## RbKHfO3 [C2/c]
HSE06 results
calculated direct band gap: 4.87 eV
calculated energy gap including spin-orbit interaction: 4.85 eV
calculated minimum direct band gap with spin-orbit coupling: 4.85 eV

## Li2AgOsCl8 [P-1]
HSE06 results
calculated direct band gap: 0.81 eV

## C24H22Na2O12P4 [P-1]
HSE06 results
calculated direct band gap: 3.80 eV
calculated energy gap including spin-orbit interaction: 3.78 eV

## TlMnRhSe3 [Cmcm]
HSE06 results
calculated direct band gap: 0.58 eV
calculated energy gap including spin-orbit interaction: 0.50 eV

## Fr2PdC2 [P-3m1]
HSE06 results
calculated direct band gap: 2.53 eV
calculated energy gap including spin-orbit interaction: 2.45 eV
calculated minimum direct band gap with spin-orbit coupling: 2.45 eV

## InBF4 (indium(I) tetrafluoroborate) [Pnma]
HSE06 results
calculated direct band gap: 5.38 eV
calculated energy gap including spin-orbit interaction: 5.34 eV

## Pu2SnCl8 [C2/m]
HSE06 results
calculated direct band gap: 3.24 eV

## LaHBrF [R-3m]
HSE06 results
calculated direct band gap: 5.66 eV
calculated energy gap including spin-orbit interaction: 5.16 eV

## K2YNpSe4 [P2/m]
HSE06 results
calculated direct band gap: 1.58 eV

## Cd5(BO3)3Cl [Cm]
r2SCAN results
calculated direct band gap: 2.53 eV

## Rb2Cr2NpS6 [C2/m]
r2SCAN results
calculated direct band gap: 1.15 eV
calculated energy gap including spin-orbit interaction: 1.09 eV

## Cs2PdCl4 [P4/mmm]
HSE06 results
calculated direct band gap: 3.36 eV
calculated energy gap including spin-orbit interaction: 3.26 eV

## Sr2MnGaS5 [P1]
HSE06 results
calculated direct band gap: 1.31 eV

## Eu(OH)F [C2/m]
r2SCAN results
calculated direct band gap: 0.22 eV

## C4H5O4NS [P-1]
HSE06 results
calculated direct band gap: 4.86 eV
calculated energy gap including spin-orbit interaction: 4.80 eV

## RbTlHgCl6 [P312]
HSE06 results
calculated direct band gap: 3.33 eV
calculated energy gap including spin-orbit interaction: 3.25 eV
calculated minimum direct band gap with spin-orbit coupling: 3.31 eV

## C2H16B9N [P21]
HSE06 results
calculated direct band gap: 4.58 eV
calculated energy gap including spin-orbit interaction: 4.53 eV

## Bi4O7 [P-1]
HSE06 results
calculated direct band gap: 2.33 eV
calculated energy gap including spin-orbit interaction: 2.14 eV
calculated minimum direct band gap with spin-orbit coupling: 2.27 eV
measured: band gap 1.82 eV (powder, UV-vis diffuse reflectance), band gap 1.89 eV (optical gap quoted from earlier work)

## Rb3Pd2O4 [Cmcm]
HSE06 results
calculated direct band gap: 0.62 eV

## Cu2ZnSnS4 [Pmn21]
HSE06 results
calculated direct band gap: 1.22 eV
calculated energy gap including spin-orbit interaction: 1.22 eV
calculated minimum direct band gap with spin-orbit coupling: 1.22 eV

## RbCeScSe5 [Cmcm]
HSE06 results
calculated direct band gap: 1.43 eV
calculated energy gap including spin-orbit interaction: 1.14 eV
calculated minimum direct band gap with spin-orbit coupling: 1.28 eV

## Na2Sr3CeO6 [C2/m]
r2SCAN results
calculated direct band gap: 2.58 eV

## AuVSe2 [P6_3/mmc]
HSE06 results
calculated direct band gap: 1.55 eV

## YZnCl5 [C2/c]
HSE06 results
calculated direct band gap: 5.68 eV
calculated energy gap including spin-orbit interaction: 5.65 eV